First-principles data

- zinc telluride (P6₂22): PBEsol bulk modulus 55 GPa [observed: ZnTe (cubic ZnS type, F-43m): bulk modulus 51 GPa (mean cation polyhedral modulus, equals crystal's by symmetry)]
- SiS2 (P3221): MACE-MPA-0 (machine-learned potential) bulk modulus 33 GPa
- InAlPSb (Pmm2): PBE bulk modulus 55 GPa
- Cd₄S₂TeSe (Amm2): Stillinger-Weber (force field) bulk modulus 54 GPa
- InGa2AlSb4 (P1), P1 order with 80% unlike pairs: PET-OMat-S (machine-learned potential) bulk modulus 44 GPa
- RhCo (P-6m2): PET-OMat-S (machine-learned potential) bulk modulus 141 GPa
- antiperovskite Sc₃BIn (Pm-3m): LDA bulk modulus 87 GPa
- silver copper sulfide (Cmcm): PBEsol bulk modulus 53 GPa
- lanthanum nitride (Fm-3m), on the lattice of LaO: PBEsol bulk modulus 175 GPa [observed: LaN (rocksalt (B1), Fm-3m): bulk modulus 135 GPa (powder, 300 K, high-pressure XRD)]
- B2 AlRu (Pm-3m): PET-MAD-S 1.6 (machine-learned potential) bulk modulus 200 GPa [observed: bulk modulus 208 GPa]
- Hg₂ZnS₂Se (P3m1): Stillinger-Weber (force field) bulk modulus 70 GPa
- A-type lanthanum oxide: PET-OMat-S+D3(BJ) (machine-learned potential) bulk modulus 118 GPa [observed: bulk modulus 113 GPa (A-type hexagonal)]
- ordered Zn₀.₅Hg₀.₅S (P-4m2): PBE+D4 bulk modulus 66 GPa
- KNbCl6 (F-43m): optB88-vdW bulk modulus 15 GPa
- GdSeS (P4/nmm): MACE-MPA-0 (machine-learned potential) bulk modulus 81 GPa
- In₂Ga₃Sb₃N₈ (Pm): PET-OMAD-S (machine-learned potential) bulk modulus 100 GPa
- RhCo₂Ni (Pmm2): PET-OMat-S (machine-learned potential) bulk modulus 155 GPa
- hexagonal-diamond Ge (P63/mmc): PBEsol bulk modulus 67 GPa [observed: Ge (diamond, Fd-3m): bulk modulus 75 GPa (300 K)]
- ordered In₀.₅Al₀.₅N (P3m1): r2SCAN bulk modulus 169 GPa
- HfCo₂ (Fd-3m): CHGNet 0.3.0 (machine-learned potential) bulk modulus 169 GPa [observed: bulk modulus 167 GPa]
- PtNi₂Cu (P-6m2): PET-OMat-S (machine-learned potential) bulk modulus 193 GPa
- tungsten phosphide (P6₃mc): PET-MAD-S 1.6 (machine-learned potential) bulk modulus 122 GPa
- ordered Hf₀.₅Ti₀.₅S₂ (P-3m1): PBE+D3(BJ) bulk modulus 42 GPa
- Sr₂ZrSnO₆ (P4/mmm): rigid-ion Morse (force field) bulk modulus 167 GPa
- SrY2CoO5 (Immm): PBEsol bulk modulus 146 GPa
- PbSn₄Se₅ (I4/mmm): PBEsol bulk modulus 56 GPa
- Pb3CdSeTe3 (Pmmm): PET-OMat-S (machine-learned potential) bulk modulus 41 GPa
- wurtzite BP (P63mc): GFN1-xTB (tight binding) bulk modulus 163 GPa [observed: BP (zinc blende, F-43m): bulk modulus 173 GPa (elastic measurements)]
- Hg₂ZnS₃ (I-4m2): PET-OMat-S+D3(BJ) (machine-learned potential) bulk modulus 61 GPa
- ordered Mg₀.₄Zn₀.₆O (Cm): rigid-ion Morse (force field) bulk modulus 139 GPa
- Li₃Zn (Fm-3m): PBE+D4 bulk modulus 24 GPa
- PtSn2 (P-3m1): PBE+D3(BJ) bulk modulus 69 GPa